DFT results

With vdW-DF3-opt2, we obtain for rock-salt RbBr in Fm-3m a compressional wave velocity vp of 2.71 km/s, a shear wave velocity of 1.47 km/s and a Debye temperature of 133 K. Experimentally, it has a longitudinal speed of sound of 2.58 km/s (298 K), a transverse speed of sound of 1.37 km/s (B1, polycrystal) and a Debye temperature of 136.5 K (from elastic constants, ultrasonic elastic constants at low temperature).

Calculations on CsCl-type ScPt with AM05 yield an enthalpy of formation of -1.17 eV per atom. When ScPt (Pm-3m) is measured, the formation enthalpy is -209.6 kJ/mol.

With r2SCAN meta-GGA, we obtain for vysotskite (PdS) in P42/m an enthalpy of formation of -0.47 eV per atom. In experiments on it, the formation enthalpy is -75 kJ/mol.

With rVV10, we obtain for triclinic Tl4Ta2S11 in P-1 a cell volume per atom of 26.3 Å^3/atom. Measurements on Tl4Ta2S11 (P-1) find a volume of 25.74 Å³/atom (diffraction).

Calculations on hexagonal Sc3In in P63/mmc with HSE06+D3 yield an enthalpy of formation of -0.40 eV per atom.

With vdW-DF3-opt2, we obtain for H-form P4O10 a cell volume per atom of 13.9 Å^3/atom. As measured, P4O10 (R3c) has a volume of 14.48 Å³/atom (diffraction).

Calculations on tetragonal scheelite BiVO4 with PBE+U yield a cell volume per atom of 13.1 Å^3/atom. As measured, BiVO4 (Pbcn) has a volume of 13.51 Å³/atom (diffraction).

Calculations on cubic Pb in Fm-3m with HSE06 hybrid DFT yield an a of 4.979 Å. In experiments on Pb (Fm-3m), a = 4.95 Å (298 K, bulk).

With r2SCAN+rVV10, we obtain for rhombohedral YFe3 in R-3m an atomization energy per atom of 4.76 eV per atom.

Calculations on sulvanite Cu3NbS4 in P-43m with HSE06 hybrid DFT yield an a of 5.565 Å. In the lab, it shows a = 5.5 Å (294 K, diffraction).

Calculations on tetragonal V5Ge3 in I4/mcm with HSE06 hybrid DFT yield an a of 9.722 Å and a unit-cell parameter c of 4.838 Å. Measurements on it find a = 9.55, c = 4.83 Å (W5Si3 type).

With revPBE, we obtain for A15-type V3Ge a bulk modulus K of 177 GPa. When it is measured, the bulk modulus is 168 GPa.